Ba2SrZr3O9 in P3m1 by rigid-ion Morse (force field) (remark: doubtful) → mean atomic volume 14.6 Å3/atom
NiAs-type magnesium selenide, +0.75% biaxial strain in the (0001) plane by PET-OMAD-S+D3(BJ) (machine-learned potential) → mean atomic volume 19.7 Å3/atom
Hf2TiSe4Te2 in P3m1 by rVV10 → mean atomic volume 26.6 Å3/atom
scheelite-type calcium molybdate, +1.5% uniaxial strain along [110] by PET-OMAD-S (machine-learned potential) → mean atomic volume 12.8 Å3/atom; vs measured: unstrained CaMoO4 (I41/a): volume = 12.98 Å³/atom (diffraction)
MoRu2IrAl2 in I4mm by r2SCAN meta-GGA → mean atomic volume 13.7 Å3/atom
MnNi4 in Immm by MEAM (force field) → mean atomic volume 11.2 Å3/atom
As4SiS8 in F-43m, at 2 GPa by r2SCAN+D4 → mean atomic volume 21.0 Å3/atom
MoSi2-type Zr2Pd in I4/mmm by vdW-DF-cx → mean atomic volume 19.5 Å3/atom; vs measured: volume = 19.87 Å³/atom (diffraction)
CaLa2AlO in P4/mmm by HSE06 hybrid DFT → mean atomic volume 24.6 Å3/atom
CaCu2Si2 in Fmmm by DFT (PBEsol) → mean atomic volume 15.8 Å3/atom; vs measured: CaCu2Si2 (I4/mmm): volume = 16.32 Å³/atom (diffraction)
Hf4Zr2TiCrN4 in Imm2 by HSE06 hybrid DFT → mean atomic volume 14.7 Å3/atom
Ag2HgSnS2Se2 in Fmm2, +2.4% biaxial strain in the (001) plane by PET-OMAD-S (machine-learned potential) → mean atomic volume 25.8 Å3/atom
WNb3C3 in R3m by optB86b-vdW → mean atomic volume 12.1 Å3/atom
Sr6AuN in C2/m by DFT (PBEsol) → mean atomic volume 37.9 Å3/atom
ZrIrCuIn in F-43m by r2SCAN meta-GGA → mean atomic volume 16.9 Å3/atom
SnPb2GeSe8 in P2/m by rVV10 → mean atomic volume 29.5 Å3/atom
AgAlSiTeSe3 in P1 by DFT (PBEsol) → mean atomic volume 25.3 Å3/atom
cubic gallium antimonide by r2SCAN+D4 → mean atomic volume 28.4 Å3/atom
TiNbRu6 in P4/mmm by DFT (PBEsol) → mean atomic volume 14.0 Å3/atom
ZnAl2Se4 in P-42m by PET-OMat-S+D3(BJ) (machine-learned potential) → mean atomic volume 23.4 Å3/atom; vs measured: ZnAl2Se4 (I-4): volume = 23.58 Å³/atom (diffraction)
ordered Ca0.8Sr0.2O in I4/m by DFT (PBEsol) → mean atomic volume 14.2 Å3/atom
CdSe in Fm-3m, at 0.5 GPa by vdW-DF3-opt1 → mean atomic volume 22.6 Å3/atom; vs measured: CdSe (P63mc) at ambient pressure: volume = 28.05 Å³/atom (diffraction)
Li4SnSiS6 in Cm by r2SCAN meta-GGA → mean atomic volume 21.0 Å3/atom
Ru2C in Pnnm by r2SCAN meta-GGA → mean atomic volume 11.3 Å3/atom
InGa2P2As in I-4m2, at 1.5 GPa by GFN1-xTB (tight binding) → mean atomic volume 23.2 Å3/atom
moganite (silica) in C2/c, +0.5% biaxial strain in the (010) plane by r2SCAN+D3(BJ)-ATM → mean atomic volume 12.4 Å3/atom; vs measured: unstrained SiO2 (C2/c): volume = 12.67 Å³/atom (298 K, diffraction)
CdHg2Zn2Se5 in I-4m2, -1% biaxial strain in the (001) plane by PET-OMat-S (machine-learned potential) → mean atomic volume 27.4 Å3/atom
Sr4Au4Bi3Sb in P-43m by DFT (PBEsol) → mean atomic volume 28.9 Å3/atom
CaLa in P-6m2 by r2SCAN meta-GGA → mean atomic volume 39.7 Å3/atom
CaFeCoSiP in Imm2 by HSE06 hybrid DFT → mean atomic volume 14.2 Å3/atom
niobium monoxide in Pm-3m, +0.5% uniaxial strain along [111] by DFT (PBEsol) → mean atomic volume 12.3 Å3/atom; vs measured: unstrained NbO (Pm-3m): volume = 12.44 Å³/atom (diffraction)
ordered Hg0.5Zn0.5Te in I-42d by Stillinger-Weber (force field) → mean atomic volume 30.9 Å3/atom